Computed values

DFT-r2SCAN run on Zr₂Ti₂GaC₃ (P6₃/mmc) finished: atomic volume = 13.6 Å^3/atom
r²SCAN+U run on LiMn4O8 (P212121) finished: atomic volume = 10.5 Å^3/atom [experimental value: LiMn4O8 (P213): volume = 10.42 Å³/atom (293 K, diffraction)]
DFT-HSE06 run on Rb3Nb(O2)4 (I-42m) finished: atomic volume = 17.3 Å^3/atom
DFT-r2SCAN run on L12 Mg₃In finished: atomic volume = 22.1 Å^3/atom
r²SCAN+U run on Ca₄Fe₉O₁₇ (P1) finished: atomic volume = 11.9 Å^3/atom
r²SCAN+rVV10 run on Mg2ZnO3 (P-3m1) finished: atomic volume = 9.4 Å^3/atom
DFT-r2SCAN run on Hf₂MoC₃ (P-3m1) finished: atomic volume = 11.7 Å^3/atom
DFT-r2SCAN run on Sc₅ZrN₄ (C2/m) finished: atomic volume = 14.1 Å^3/atom
revTPSS run on WRh₅ (Cmmm) finished: atomic volume = 13.8 Å^3/atom
r²SCAN+rVV10 run on ZnTe (P6422) finished: atomic volume = 25.5 Å^3/atom [experimental value: ZnTe (F-43m): volume = 28.22 Å³/atom (diffraction)]
DFT-r2SCAN run on La5CuPb3 (P63/mcm) finished: atomic volume = 32.3 Å^3/atom
DFT-r2SCAN run on Ca₇CrTa₃₂O₈₈ (C2) finished: atomic volume = 12.9 Å^3/atom